First-principles data

1. Zr2TiPtSe8 (P2/m), at 2 GPa: rev-vdW-DF2 V/N 22.1 Å^3/atom
2. CoAu₃ intermetallic (Pm3̄m, no. 221): PBEsol (remark: not the ground state; doubtful) magnetic moment 0.42 μB/atom
3. Pt₄PdNi₅ intermetallic (P4/mmm, no. 123): PBEsol+SOC density of electronic states g(E) within roughly 0.2 eV on either side of the Fermi level 1.573 states/eV per atom, maximum spin magnetic moment on a single atom 0.684 μ_B, maximum absolute m_orb over all atomic sites 0.070 μ_B
4. palladium platinum selenide PdPt₃Se₈ (R3̄, no. 148), +0.8% biaxial strain in the (0001) plane: r2SCAN+SOC density of electronic states g(E) within roughly 0.4 eV on either side of the Fermi level 0.614 states/eV per atom
5. As2 Te1 Zn1 (R3m, no. 160): PET-OMAD-S+D3(BJ) (machine-learned potential) min. optical phonon freq. at Γ (imag. as negative) 54.58 cm^-1
6. Nb3Al (P4/mmm): r2SCAN V/N 17.4 Å^3/atom
7. Al1 Co3 Ge2 W1 Zr2 (Pm, no. 6): HSE06 computed band gap E_g 0.00 eV
8. phi-AgIn₂, +1% uniaxial strain along [110]: r2SCAN ρ 8.319 g/cc, average nearest-neighbour interatomic distance 2.930 Å, shortest In–neighbor distance in the first coordination shell 2.951 Å, distance from In to its farthest first-shell neighbor 3.705 Å
9. copper oxide CuO (Fm3̄m, no. 225): r2SCAN V/N 9.2 Å^3/atom; vs measured: CuO (C2/c): volume 10.13 Å³/atom (diffraction)
10. Sn3GeSe4 (R3m), +1% uniaxial strain along [0001]: LDA V/N 25.2 Å^3/atom
11. Cd5OTe4 (I-4m2), at 2 GPa: r2SCAN ΔV/V -3.792 %
12. ZrNbPt₂Pd₄ intermetallic (P4/mmm, no. 123): rev-vdW-DF2 formation enthalpy -0.66 eV atom⁻¹